Computed values

We ran r²SCAN on the (0 0 1) facet of In2NiY (space group Cmcm) (10.9 Å thick film) and found that its work function is 4.2 eV.
When Cd at the Zn position (CdZn) in hexagonal O3TiZn (with 12.5% cadmium) is calculated with HSE, the lattice parameter along the a axis is 5.092 Å, the c is 14.03 Å, the mean dopant-site bond length (CN = 6) is 2.258 Å and the volumetric strain based on volume per atom is 1.818 %.
When Pb at the Si position (PbSi) (next to 4 Si and 4 Zr) in Si2Zr (space group C2/c) (1 of 20 replaced) is calculated with r2SCAN+rVV10+SOC (remark: doubtful: it includes the strain energy of another functional's geometry), the substitution energy is 1.4 eV.
When the (100) surface of CaMgAuAl (space group C2/m) (10.3 Å film) is calculated with GGA-PBEsol, the surface energy γ is 0.8 J/m2.
We ran GGA-PBEsol on the (1 0 0) facet of Pd8SbTe2 (space group C2/m) (14.2 Å thick film) and found that its work function is 4.5 eV.
We ran OFR2 on SeTeY2 (space group P4mm) and found that its DOS within ~0.4 eV of EF is 0.518 states/eV per atom.
We ran GGA-PBEsol on CaMg8Pd4 (space group C2/m) and found that its DOS within ~0.4 eV of EF is 0.432 states/eV per atom.
We ran MACE-MPA-0 (machine-learned potential) on the (1 0 0) facet of AgCuSb (space group I4/mmm) (8.3 Å thick film) and found that its surface energy γ is 0.6 J/m2.
When AsSe3Sn (space group P63mc) is calculated with LDA, the DOS within ~0.2 eV of EF is 0.516 states/eV per atom.
We ran HSE on N at the O position (NO) (site 3 of 3) in O3PY3 (space group P-1) (1 of 12 replaced) and found that its theoretical largest energy gap near the Fermi level is 1.789 eV and its theoretical E_gap (HOMO-LUMO) is 0.000 eV.
We ran MACE-MPA-0 (machine-learned potential) on FeIr2Rh (space group Pmm2) (remark: not the ground state; without LO-TO splitting) and found that its highest-frequency Γ mode without LO–TO splitting is 197 cm-1.
When vanadium at the Sc position in hexagonal delafossite CuO2Sc (1 of 8 replaced) is calculated with GGA-PBEsol, the substitution energy is 3.7 eV.
When a neutral Ga antisite on the As site (GaAs) in AlAsGaP (space group Pmm2) (32 atoms/cell) is calculated with GGA-PBEsol (remark: doubtful), the cell spin magnetic moment is 0.220 Bohr magnetons and the maximum local spin moment is 0.042 Bohr magnetons.
When a neutral interstitial O atom (O_i) in CsF6FeGa (space group P312) (27 atoms/cell) is calculated with r²SCAN, the largest host-atom relaxation distance is 2.594 Å.
When the (100) surface of WMoCr (space group P4/nmm) (7.6 Å film) is calculated with mBEEF, the DOS within ~0.2 eV of EF is 0.852 states/eV per atom.
When Al5Ge (space group Cmmm) is calculated with LDA, the DOS within ~0.4 eV of EF is 0.401 states/eV per atom.
We ran r²SCAN on GaMoO4 (space group I41md) and found that its lattice parameter along the a axis is 6.401 Å and its c is 6.214 Å.
When Co at the Zn position (CoZn) in AlInZnZr (space group Pmmm) (1 of 8 replaced) is calculated with GGA-PBEsol, the DOS within ~0.4 eV of EF is 0.350 states/eV per atom, the spin polarization P close to the Fermi level is -13.57 %, the cell spin magnetic moment is 1.118 Bohr magnetons and the maximum local spin moment is 1.080 Bohr magnetons.
We ran LDA on a neutral Se-site vacancy (VSe) (site 5 of 5) in SSe7Zn8 (space group Cm) (32-atom simulation cell, with respect to the elemental phases) (remark: doubtful: it includes the strain energy of another functional's geometry) and found that its formation energy E_f is 3.9 eV.
When HgS2Zr (space group R-3m) is calculated with HSE12s, the theoretical min. direct gap is 0.713 eV.
We ran LDA on I at the Te position (ITe) (site 3 of 5) in Hg3MgTe5Zn (space group Cm) (1 of 15 replaced) (remark: doubtful: it includes the strain energy of another functional's geometry) and found that its substitution energy is 0.3 eV.
We ran GGA-PBEsol on Rh5SiZr (space group P4/mmm) and found that its DOS within ~0.4 eV of EF is 0.878 states/eV per atom.
When the (1 0 1) facet of As4BaCo6 (space group I4/mmm) (7.4 Å thick film) is calculated with r²SCAN (remark: doubtful), the theoretical E_gap is 0.0 eV.
We ran LDA on a neutral Au vacancy in PtAuAl4 (space group P4/mmm) (24-atom cell) and found that its DOS within ~0.4 eV of EF is 0.395 states/eV per atom.
When a neutral interstitial O atom (O_i) in Al3CuPd2 (space group P-3m1) (36-atom simulation cell, with respect to the elemental phases) is calculated with N12 (remark: doubtful: it includes the strain energy of another functional's geometry), the formation energy E_f is -1.2 eV.
We ran GGA-PBEsol on BaIn4Ir (space group Pmma) and found that its atomic volume is 25 Å3/atom. In the lab, it shows a volume of 25.03 Å³/atom (273 K, diffraction).
We ran HLE17 on Na at the W position (NaW) in MoPt2-type Pt2W (1 of 9 replaced) and found that its DOS within ~0.4 eV of EF is 0.602 states/eV per atom.
We ran r2SCAN+SOC on a neutral Ru vacancy in Ta2NbRu (space group Fm-3m) (32-atom cell, from the pure elements) and found that its formation energy E_f is 5.1 eV.
We ran PET-OMat-S (machine-learned potential) on Cd at the Zn position (CdZn) in CaO5TeZn (space group C2/c) (1 of 4 replaced) and found that its substitution energy is 1.3 eV.
When Ba at the Sr position (BaSr) in IrLiO6Sr3 (space group R-3c) (1 of 12 replaced) is calculated with HSE (remark: doubtful: the cells may differ in a second way, such as a distortion that only some of them made, so their differences needn't come from the stated change), the DOS within ~0.4 eV of EF is 0.004 states/eV per atom.
We ran LAK on HfIrSb (space group P-42m) and found that its DOS within ~0.4 eV of EF is 0.206 states/eV per atom.
When C4MoTi3 (space group R-3m) is calculated with MACE-MPA-0 (machine-learned potential), the lowest ω_opt(Γ) (< 0 if imaginary) is 100.9 cm-1.